Calculations on Ga2B3As3Sb2 (space group Imm2) with r2SCAN meta-GGA yield a volumetric mass density of 5.612 g/cm^3, a ⟨d_NN⟩ of 2.273 Å, a lattice parameter along the a axis of 3.733 Å, a b of 3.752 Å, a lattice parameter c of 27.05 Å and an average of the 4 shortest interatomic distances from the B site of 2.233 Å.
Calculations on CdMnSr2O2Se2 (space group Cm) with DFT (PBEsol) yield a magnetic moment of 0.0 μB/atom.
Calculations on Hf3Si5C8 (space group P3m1) with HISS yield a calculated E_gap of 1.7 eV.
Calculations on Mg4NaSb3 (space group R-3m) with DFT (PBEsol) yield a c13 of 14.57 GPa, a c33 of 41.08 GPa, a c44 of 17.73 GPa, a Poisson's ratio (Hill) of 0.242, a longitudinal sound speed in the polycrystalline material of 3.972 km/s and a transverse sound velocity v_t of the polycrystalline aggregate of 2.317 km/s.
With vdW-DF2, we obtain for Ta2PtPd (space group Amm2) an electronic density of states near the Fermi level (within about 0.2 eV) of 1.155 states/eV per atom and an average band velocity magnitude at E_F of 3.208 10⁵ m/s.
With DFT-LDA, we obtain for ordered Hg0.5Zn0.5Se (space group Pmc2_1) (remark: without LO-TO splitting) a highest optical phonon frequency at Γ of 228 cm-1.
Calculations on rhombohedral boron nitride ((0001) in-plane biaxial strain of -1%) with GFN1-xTB (tight binding) (remark: without LO-TO splitting) yield a highest optical phonon frequency at Γ of 1316 cm-1. In experiments on unstrained BN (rhombohedral, ABC stacking, R3m), the highest zone-centre phonon is 1366 cm⁻¹ (powder, Raman spectroscopy).
Calculations on Co5Nb (space group Cmmm) with DFT (PBEsol) yield a magnetic moment of 0.8 μB/atom.
Calculations on ordered CuIn0.5Ga0.5SeS (space group Fmm2) (uniaxial strain ε = -0.75% along [010]) with HSE06 hybrid DFT yield a calculated minimum direct energy gap of 1.132 eV. As measured, CuIn0.5Ga0.5SeS (alloy, I-42d) has a band gap of 1.56 eV (nanostructure, 295 K, optical absorption).
With r²SCAN+SOC, we obtain for Ti3Te (space group Pm-3m) a volume per atom of 18 Å³/atom.
Calculations on SnSr3O4 (space group Amm2) with SevenNet-0 (machine-learned potential) yield a lowest Γ-point phonon frequency excluding acoustic modes (imaginary reported as negative) of -239.6 cm-1.
Calculations on CdB2SiO6 (space group R-3) with SevenNet-0 (machine-learned potential) yield a shear modulus (VRH average) of 67.95 GPa, an aggregate Young's modulus Y (VRH) of 175.6 GPa, a c11 of 349.7 GPa, a c12 of 112.2 GPa, a c13 of 73.45 GPa and a c33 of 159.4 GPa.
With DFT (PBEsol), we obtain for half-Heusler NiZrGe ((001) in-plane biaxial strain of +3%) (remark: without LO-TO splitting) a highest optical phonon frequency at Γ of 245 cm-1.
With HSE06 hybrid DFT, we obtain for Pt3YB2 (space group P6/mmm) an electronic density of states near the Fermi level (within about 0.2 eV) of 0.410 states/eV per atom.
With DFT (PBEsol), we obtain for ordered Sc3ZnAl1.5In0.5 (space group I4mm) a calculated E_gap of 0.0 eV.
With HSE06 hybrid DFT, we obtain for MgPt2La2 (space group Immm) a formation energy from the elements of -1.0 eV/atom.
Calculations on ordered AlSi0.25Ge0.75P (space group Cm) ((001) in-plane biaxial strain of -1%) with DFT (PBEsol) (remark: doubtful) yield an average high-frequency dielectric constant of 11.06 and a direction-averaged n(0) of 3.325.
With DFT-LDA, we obtain for SnAlCuSe4 (space group I-4) ((001) in-plane biaxial strain of +2%) a lowest Γ-point phonon frequency excluding acoustic modes (imaginary reported as negative) of 66.62 cm-1.
Calculations on FeNi2MgN (space group P4/mmm) with HSE06 hybrid DFT yield a calculated E_gap of 0.0 eV.
With SOGGA11, we obtain for IrCsSe2 (space group P6_3/mmc) an elastic Debye temperature θ_D of 211.5 K.
With SevenNet-0 (machine-learned potential), we obtain for RhYH6 (space group R-3m) a bulk modulus of 72 GPa.
Calculations on Ge2SiC (space group Pmm2) ((001) in-plane biaxial strain of +1.5%) with r²SCAN+D3(BJ)-ATM (remark: doubtful: the k-mesh, or the interpolation on it, may be too coarse) yield an energy relative to the unstrained structure of 4.758 meV/atom and a mean in-plane stress σ_∥ (positive = tensile) of 3.108 GPa.
With r2SCAN meta-GGA, we obtain for ordered Sc0.25In0.25Ga0.5N (space group C2/m) a volume per atom of 11 Å³/atom.
Calculations on CdZn3Hg2S5Se (space group Cm) (+3.6% biaxial strain in the (001) plane) with r²SCAN+SOC yield a volume per atom of 24 Å³/atom.